First-principles data

Task: estimate the r2SCAN+rVV10 result for SrCo2As2 (strontium cobalt arsenide) (space group I4/mmm, No. 139).
Answer: average volume per atom 17.8 Å^3/atom

Q: What does PET-MAD-S 1.6 (machine-learned potential) give for KNaZrCl6 (potassium sodium zirconium chloride) (space group I-4, No. 82)?
A: The average volume per atom is 27.3 Å^3/atom.

Task: estimate the DFT-PBEsol result for GaAl2N3 (gallium aluminum nitride) (space group I-4m2, No. 119) (-3% uniaxial strain along [001]).
Answer: average volume per atom 10.7 Å^3/atom

Task: estimate the DFT-r2SCAN result for TaRhNiMn intermetallic (space group I-4m2, No. 119) (remark: not the ground state).
Answer: average volume per atom 13.9 Å^3/atom

Q: What does DFT (LDA) give for Bi2S2Sb2Se3Te (space group Cm, No. 8)?
A: The average volume per atom is 26.7 Å^3/atom.

As measured, unstrained PbO (P4/nmm) has a volume of 19.68 Å³/atom (77 K, diffraction).
Q: What does r2SCAN+rVV10 give for lead(II) oxide (space group Pnma, No. 62) (-3% biaxial strain in the (100) plane)?
A: The average volume per atom is 18.1 Å^3/atom.

In experiments on unstrained SnS (Pnma), the volume is 24.19 Å³/atom (diffraction).
Task: estimate the LAK result for alpha-tin monosulfide (+2% biaxial strain in the (100) plane).
Answer: average volume per atom 29.5 Å^3/atom

Task: estimate the PET-OMAD-S (machine-learned potential) result for B2GaNP2 (space group P3m1, No. 156).
Answer: average volume per atom 11.7 Å^3/atom

Task: estimate the MACE-MPA-0 (machine-learned potential) result for full-Heusler LiRh2Si.
Answer: average volume per atom 12.2 Å^3/atom

Task: estimate the DFT-r2SCAN result for GeMg4P8Sn3 (space group P1, No. 1).
Answer: average volume per atom 24.3 Å^3/atom

Q: What does DFT-r2SCAN give for NiAu3 intermetallic (space group I4/mmm, No. 139)?
A: The average volume per atom is 15.8 Å^3/atom.

In the lab, Al2O11Si4 (P-1) shows a volume of 13.02 Å³/atom (diffraction).
Task: estimate the SevenNet-l3i5+D3(BJ) (machine-learned potential) result for dehydroxylated pyrophyllite (Al2O11Si4) (space group P-1, No. 2).
Answer: average volume per atom 13.1 Å^3/atom

Measurements on Ga2S3 (Cc) find a volume of 21.34 Å³/atom (294 K, diffraction).
Task: estimate the DFT-PBEsol result for gallium(III) sulfide (space group Imm2, No. 44).
Answer: average volume per atom 21.2 Å^3/atom

Task: estimate the DFT-HSE06 result for ScInZr2O4 (scandium indium zirconium oxide) (space group Cmmm, No. 65).
Answer: average volume per atom 13.1 Å^3/atom

Q: What does Stillinger-Weber (force field) give for CdHg4Se5 (cadmium mercury selenide) (space group I-4, No. 82)?
A: The average volume per atom is 28.1 Å^3/atom.

Q: What does DFT-r2SCAN give for GeSi5Ta2V (space group C2, No. 5)?
A: The average volume per atom is 14.1 Å^3/atom.